Crystal	Space group	System	experiment	Functional	V/N [Å3/atom]
B2 GaRu	Pm$\bar{3}$m	-	volume = 13.64 Å³/atom (diffraction)	DFT (LDA)	13.1
Sn$_{2}$Cu$_{2}$Ni	P$\bar{6}$m2	-	-	hybrid DFT (HSE06)	16.4
VRh	Cmmm	-0.8% uniaxial strain along [001]	unstrained VRh (P4/mmm): volume = 13.58 Å³/atom (diffraction)	DFT (LDA)	12.8
Ru7Pd	Im-3m	-	-	PET-OMat-S (machine-learned potential)	14.4
Ca3AgGa2	P4/mmm	-	-	MACE-MPA-0 (machine-learned potential)	25.1
In$_{2}$Cu$_{2}$MgS$_{5}$	Cm	ε$_{biax}$ = +3% in the (010) plane	-	r2SCAN+D4	22.1
rhombohedral perovskite AlBiO$_{3}$	-	ε$_{biax}$ = +0.8% in the (11$\bar{2}$0) plane	-	TM	11.1
Cu$_{6}$TiIr	P4/mmm	-	-	DFT (PBEsol)	12.4